EAM (force field) gives Fe$_{2}$CoAu (Pmmm) (remark: without LO-TO splitting) a highest Γ-point phonon frequency of 244 cm⁻¹. As measured, NbSe2 (P63/mmc) has a = 3.445 Å (powder X-ray diffraction) and a density of 6.3 g/cm³ (2H). PBE+D3(BJ) predicts that NbSe2 (P63/mmc) has a unit-cell parameter a of 3.424 Å, a cell parameter along the c axis of 12.16 Å, a ρ of 6.746 g/cm^3, an avg. NN distance r$_{NN}$ of 2.593 Å and an average spacing between adjacent layers of 6.081 Å. DFT (LDA) predicts that Ti$_{3}$V$_{2}$Si$_{3}$ (P6$_{3}$/mcm) has a N(E) within ~0.4 eV of E$_{F}$ of 0.677 states/eV per atom. DFT-r2SCAN gives the K$_{2}$Au$_{2}$GeSe$_{4}$ (010) surface (Fddd) (14.0 Å thin film) an electron affinity χ of 3.68 eV. SevenNet-l3i5 (machine-learned potential) predicts that RuFeCl$_{6}$ (R3) (remark: doubtful: it includes the strain energy of another functional's geometry) has an enthalpy of formation of -0.65 eV atom⁻¹. DFT-r2SCAN predicts that a neutral C vacancy (site 1 of 2) in W2C (P-31m) (27-atom cell, C-rich) has a formation energy of 0.38 eV. DFT-PBE gives a neutral Cu vacancy (VCu) (5-fold site) in SrCu$_{2}$Sb$_{2}$ (P4/nmm) (30-atom supercell) a mean radial displacement of the defect's first coordination shell (positive outward) of -0.070 Å and a greatest distance moved by any host atom of 0.187 Å. DFT-PBE predicts that the (110) surface of RuNiCu (I4mm) (9.1 Å film) has an avg. NN distance r$_{NN}$ of 2.490 Å, a geometric slab thickness excluding atomic radii of 7.268 Å and a minimum atomic pair distance r$_{min}$ of 2.434 Å. DFT-PBE predicts that In$_{2}$GaPAs$_{2}$ (P3m1) has a volume per atom of 26.6 Å3/atom. SCAN gives a (001) slab of thenardite (Na$_{2}$SO$_{4}$) (15.4 Å thin film) a valence band maximum below the vacuum level of 7.40 eV. DFT-PBEsol predicts that the CuPt-ordered In$_{0.5}$Ga$_{0.5}$Sb (11-20) surface (R3m) (11.2 Å thin film) has a valence band maximum below the vacuum level of 4.54 eV. MACE-MPA-0+D3(BJ) (machine-learned potential) gives the (100) surface of LiGaS2 (Pmn21) (9.5 Å film) a γ$_{surf}$ of 0.55 J/m^2. DFT-PBE gives the (100) surface of TaNbP2 (Imm2) (5.0 Å film) an avg. NN distance r$_{NN}$ of 2.460 Å, a geometric slab thickness excluding atomic radii of 3.354 Å and a minimum atomic pair distance r$_{min}$ of 2.371 Å. DFT-r2SCAN gives the ordered AlAs$_{0.25}$Sb$_{0.75}$ (11-20) surface (R3m) (8.5 Å thin film) a valence band maximum below the vacuum level of 5.23 eV. MACE-MPA-0 (machine-learned potential) gives the (110) surface of W2CoNi (Pmmm) (8.6 Å film) a γ$_{surf}$ of 2.50 J/m^2. DFT-PBEsol predicts that TiV2TaSi4 (Pmm2) (remark: doubtful) has a unit-cell parameter a of 2.975 Å, a b-axis lattice constant of 7.986 Å and a cell parameter along the c axis of 4.741 Å. PBE+D3(BJ) predicts that SrCdSbF (P4/nmm) has an electron effective mass m* of 0.20 m0. DFT (LDA) predicts that the Li$_{3}$As (111) surface (Pm-3m) (4.5 Å thin film) has a valence band maximum below the vacuum level of 4.29 eV. In experiments on CdSnO3 (R-3), the band gap is 3.07 eV (ilmenite). PBE+D3 gives ilmenite CdSnO$_{3}$ a calculated widest DOS gap near the Fermi level E$_{F}$ of 0.864 eV and a calculated gap between the highest occupied and lowest unoccupied levels of 0.864 eV. In the lab, PbMoO4 (I41/a) shows a formation enthalpy of -1051.9 kJ/mol (wulfenite, 298.15 K). DFT (LDA) predicts that scheelite-type PbMoO$_{4}$ (remark: doubtful: it includes the strain energy of another functional's geometry) has an enthalpy of formation of -2.11 eV atom⁻¹. MACE-MPA-0 (machine-learned potential) gives an Al atom occupying a Hg lattice site (AlHg) in ordered Mg$_{0.5}$Hg$_{0.5}$S (P-4m2) (substitution level 1/8) a substitution energy of -1.91 eV. In the lab, Sb2Se3 (Pnma) shows an electron affinity of 4.15 eV. HSE06@PBE predicts that an ultrathin sheet of Sb$_{2}$Se$_{3}$ (Pnma) (2-layer stack) has an electron affinity χ of 4.04 eV. DFT-PBE predicts that the fcc Fe (110) surface (Fm-3m) (7.4 Å thin film) has a N(E) within ~0.2 eV of E$_{F}$ of 1.396 states/eV per atom, a spin polarization near the Fermi level of -1.88 % and a maximum local spin moment of 2.830 μB. rev-vdW-DF2 predicts that ordered Li$_{3}$Sb$_{0.5}$As$_{0.5}$ (Amm2) (remark: doubtful: it includes the strain energy of another functional's geometry) has an enthalpy of formation of -0.67 eV atom⁻¹.